Computed values

Nowotny–Juza lithium zinc nitride / DFT (r2SCAN) / E$_{form}$: -0.39 eV per atom; vs experimental value: formation enthalpy = -137 kJ/mol (powder, high-temperature oxide melt drop solution calorimetry)
Sc-Pd-In compound Sc$_{4}$Pd$_{3}$In (#229) / DFT (r2SCAN) / E$_{form}$: -0.76 eV per atom
Ba$_{3}$Nb$_{2}$O$_{8}$ (barium niobium oxide) (#148) / DFT (r2SCAN) / E$_{form}$: -3.16 eV per atom
ottemannite (tin sesquisulfide) / DFT (r2SCAN) / E$_{form}$: -0.49 eV per atom; vs experimental value: formation enthalpy = -263.59 kJ/mol (298 K)
Re$_{6}$TlSe$_{8}$Cl$_{3}$ (#2) / r2SCAN+rVV10 / E$_{form}$: -0.67 eV per atom
Ag2SeCl6 (R-3) / r2SCAN+D4 / E$_{form}$: -0.55 eV per atom
LiSnSe2 (Cm) / hybrid DFT (HSE06) / E$_{form}$: -0.78 eV per atom
In$_{2}$Ag$_{2}$GeS$_{6}$ (#9) / r2SCAN+rVV10 / E$_{form}$: -0.52 eV per atom
V-Ir-Al compound V$_{6}$IrAl (#200) / DFT (r2SCAN) / E$_{form}$: -0.39 eV per atom
thallium gallium telluride (TlGaTe$_{2}$) (#140) / hybrid DFT (HSE06) / E$_{form}$: -0.46 eV per atom
Y-Ir compound Y$_{5}$Ir$_{3}$ (#193) / DFT (r2SCAN) / E$_{form}$: -0.78 eV per atom
La3AgSiS7 (P63) / DFT (r2SCAN) / E$_{form}$: -1.86 eV per atom
Y3Pd2 (R-3) / r2SCAN+rVV10 / E$_{form}$: -0.72 eV per atom
BeCu$_{2}$SiTe$_{4}$ (#121) / HSE06+D3 / E$_{form}$: -0.18 eV per atom
ZrTa$_{2}$AlC$_{2}$ (zirconium tantalum aluminum carbide) (#194) / DFT (r2SCAN) / E$_{form}$: -0.74 eV per atom
VMg$_{2}$O$_{4}$Br (#57) / DFT (r2SCAN) / E$_{form}$: -2.59 eV per atom